First-principles data

B20 cobalt monosilicide (001) (space group P2_13, cubic) (4.4 Å thick) was studied in GGA-PBE, where its vacuum work function equals 4.61 eV. Experiment gives CoSi (P213) a work function of 4.87 eV (polycrystal).
Within r²SCAN, Al4Li5 (11-20) (space group P-3m1, trigonal) (6.7 Å thick) is found to have a vacuum work function of 4.07 eV.
Within GGA-PBE, Ta2Zr3C5 (100) (space group R-3m, rhombohedral) (5.6 Å thick) is found to have a vacuum work function of 4.67 eV.
Within rVV10, rocksalt hafnium nitride (110) (space group Fm-3m, cubic) (11.3 Å thick) is found to have a vacuum work function of 4.08 eV. Measurements on HfN (Fm-3m) find a work function of 3.7 eV.
Within revPBE, the (11-20) surface of NiTeSe (space group P3m1) (5.6 Å film) is found to have a vacuum work function of 4.60 eV.
A (11-20)-oriented surface of TiS (titanium monosulfide) (space group P-6m2, hexagonal) (8.2 Å thick) was studied in r2SCAN+rVV10, where its vacuum work function equals 3.73 eV.
The (100) surface of LaIrSi3 (space group I4mm) (8.5 Å film) was studied in GGA-PBE, where its vacuum work function equals 4.13 eV.
A two-dimensional (2D) nanosheet of CdI2-type titanium ditelluride (N = 2 layers) was studied in r2SCAN+D3(BJ)-ATM+SOC, where its vacuum work function equals 4.89 eV. Experiment gives TiTe2 (1T-CdI2 type, P-3m1) a work function of 5.5 eV ((001) face, very-low-energy electron diffraction).
Within GGA-PBEsol, Cu3Ni2 (001) (space group C2/m, monoclinic) (7.9 Å thick) is found to have a vacuum work function of 4.58 eV.
Cr2SbTe (11-20) (space group P-6m2, hexagonal) (6.0 Å thick) was studied in HSE (remark: doubtful: this k-mesh is coarse for a metal), where its vacuum work function equals 4.65 eV.
AlYLiSi2 (100) (space group Imm2, orthorhombic) (6.0 Å thick) was studied in GGA-PBE, where its vacuum work function equals 3.82 eV.
A (101)-oriented surface of Ta2Si (ditantalum silicide) (space group I4/mcm, tetragonal) (3.9 Å thick) was studied in GGA-PBE, where its vacuum work function equals 4.13 eV.